Computed values

Compound  Space group  Functional  Remark  Result  measured
Tc4FeAl5  Pmmm  r²SCAN  -  largest atomic moment 2.57 μB; magnetisation 0.00 T; size of the spin polarisation at Fermi level 0.00 %; lead of parallel spins over the best other order -108 meV per magnetic atom  -
Hf5ScSi4  P4/m, no. 83  r²SCAN  -  largest atomic moment 0.16 μB; magnetisation 0.05 T; size of the spin polarisation at Fermi level 0.00 %  -
NiHo2BaO5  Immm, no. 71  r²SCAN+U  4f moments left out  largest atomic moment 1.60 μB; magnetisation 0.00 T; lead of parallel spins over the best other order -59 meV per magnetic atom  -
Ti4InS8  F-43m, no. 216  r²SCAN  -  largest atomic moment 0.52 μB; magnetisation 0.00 T; size of the spin polarisation at Fermi level 0.00 %; lead of parallel spins over the best other order -10 meV per magnetic atom  -
Ni3Cu2Li5O10  P-1, no. 2  r²SCAN  -  largest atomic moment 0.95 μB; magnetisation 0.00 T  -
schafarzikite-type MnSb2O4  -  r²SCAN  -  largest atomic moment 4.15 μB; magnetisation 0.00 T; lead of parallel spins over the best other order -39 meV per magnetic atom  ordered moment = 4.52 μB (for Mn, neutron powder diffraction)
Gd2ZnTiO6  P21/c  r²SCAN  -  largest atomic moment 6.85 μB; magnetisation 0.00 T; lead of parallel spins over the best other order -2 meV per magnetic atom  -
Sr2Co(BO3)2  C2/m  r²SCAN  -  largest atomic moment 2.58 μB; magnetisation 0.00 T; lead of parallel spins over the best other order -8.6 meV per magnetic atom  -
Co4Ca3Ge4  I-43m, no. 217  r²SCAN  -  largest atomic moment 1.07 μB; magnetisation 0.00 T; size of the spin polarisation at Fermi level 0.00 %; lead of parallel spins over the best other order -32 meV per magnetic atom  -
Cu4Y8SrBa3O20  Pm, no. 6  r²SCAN+U  -  largest atomic moment 0.66 μB; magnetisation 0.00 T; lead of parallel spins over the best other order -5 meV per magnetic atom  -
Pb3ZnLa5  P63/mcm, no. 193  r²SCAN  -  largest atomic moment 0.40 μB; magnetisation 0.10 T; size of the spin polarisation at Fermi level 66 %; lead of parallel spins over the best other order 23 meV per magnetic atom  -
stibivanite-2O (VSb2O5)  -  r²SCAN+U  -  largest atomic moment 0.69 μB; magnetisation 0.00 T; lead of parallel spins over the best other order -3 meV per magnetic atom  -